First-principles data

DFT-PBEsol predicts that Fr4BiAsN4 [Fmm2] has a heat of formation of -0.02 eV per atom.
AM05 predicts that Cs2SnI3Br [I4mm] has a heat of formation of -1.24 eV per atom.
rMS-RPBEl predicts that PdGe [P2_13] has a heat of formation of -0.42 eV per atom.
DFT (r2SCAN) predicts that MgSc2CAs [P4/mmm] has a heat of formation of -0.79 eV per atom.
vdW-DF3-opt1 predicts that K2ScH5 [P4/mmm] has a heat of formation of -0.31 eV per atom.
LAK predicts that PbSn3Se3S [Amm2] (remark: doubtful: it relaxed to a cell whose proportions differ from the given one's by over 8%) has a heat of formation of -0.46 eV per atom.
hybrid DFT (HSE06) predicts that ordered WNbSi3.5Ge0.5 [I4mm] has a heat of formation of -0.40 eV per atom.
r²SCAN+D3(BJ) gives LaPtI [P-3m1] a heat of formation of -1.57 eV per atom.
vdW-DF3-opt1 gives SrMo2Si2C [P4/mmm] (remark: doubtful: it includes the strain energy of another functional's geometry) a heat of formation of -0.34 eV per atom.
PET-MAD-S 1.6 (machine-learned potential) predicts that TlHCl2 [R-3m] has a heat of formation of -0.85 eV per atom.
DFT (r2SCAN) predicts that Ga2S3 [Cm] has a heat of formation of -0.83 eV per atom. In the lab, Ga2S3 (Cc) shows a formation enthalpy of -516 kJ/mol, or -1.07 eV/atom (298 K, thermochemical tables).
DFT (r2SCAN) predicts that Rh2CuAl3 [Cmmm] has a heat of formation of -0.84 eV per atom.
hybrid DFT (HSE06) predicts that TiMnCoGe [F-43m] has a heat of formation of -0.09 eV per atom.
DFT (LDA) gives La4Y2O9 [P-3m1] (remark: doubtful: it includes the strain energy of another functional's geometry) a heat of formation of -3.82 eV per atom.
rVV10 gives BeCd2Zn3Te6 [P3m1] a heat of formation of -0.36 eV per atom.
AM05 gives Nb2InC [R3m] a heat of formation of -0.52 eV per atom.
r²SCAN+D4 gives RbAlS2 [C2/c] a heat of formation of -1.56 eV per atom.
r²SCAN+D3(BJ) gives SrZn2Ge2 [P-3m1] (remark: doubtful: it includes the strain energy of another functional's geometry) a heat of formation of -0.24 eV per atom.
vdW-DF-cx predicts that CsAuTe3 [C2/c] (remark: doubtful: it includes the strain energy of another functional's geometry) has a heat of formation of -0.38 eV per atom.
DFT-PBEsol predicts that Ca8N4Se [F-43m] has a heat of formation of -0.97 eV per atom.
rVV10 predicts that As4Se5 [P21/m] has a heat of formation of -0.06 eV per atom.
DFT-PBEsol gives Hf2Ta3VC6 [P3m1] a heat of formation of -0.76 eV per atom.
PET-OMat-S (machine-learned potential) gives CaAl2S4 [I422] a heat of formation of -1.39 eV per atom.
hybrid DFT (HSE06) gives Sr2Sc2Si2O [I4/mmm] (remark: doubtful: it includes the strain energy of another functional's geometry) a heat of formation of -1.41 eV per atom.